First-principles data

## SiTiN2F2 (space group Cmmm)
DFT-LDA results
remark: doubtful: it includes the strain energy of another functional's geometry
E_form: -1.84 eV atom⁻¹

## SnCdSSe, 2D sheet, +1.6% biaxial strain in its plane
DFT (PBEsol) results
E_strain: 1.544 meV per atom
average in-plane stress (tensile positive): 0.456 N/m

## InP (space group #166)
WC results
calculated electronic band gap: 0.38 eV
measured: InP (phase not stated): band gap 1.35 eV (direct, approximate)

## WCrS2Se2 (space group #156), -3% biaxial strain in the (0001) plane
PBE+D3(BJ) results
E_strain: 27.57 meV per atom
mean biaxial stress (tension positive): -8.518 GPa

## Fe3Co (space group #65), +3% uniaxial strain along [010], other dimensions held
DFT-LDA results
net spin moment: 2.33 μ_B/atom
measured: unstrained Fe0.75Co0.25 (alloy, Im-3m): saturation moment per atom 2.45 μB (magnetization)

## Cs3HoBr6 (space group Fm-3m)
DFT (PBEsol) results
ρ_calc: 3.864 g/cm3
nearest-neighbor distance averaged over all atoms: 3.117 Å
cell parameter a: 12.15 Å
average nearest-neighbor distance at the 6-coordinate Ho site: 2.748 Å

## YPb2NbO6 (space group #123)
DFT (PBEsol) results
remark: doubtful
conduction-band effective mass: 0.47 m_e

## Y3Si6N11 (space group #100)
r2SCAN meta-GGA results
volume: 11.9 Å3/atom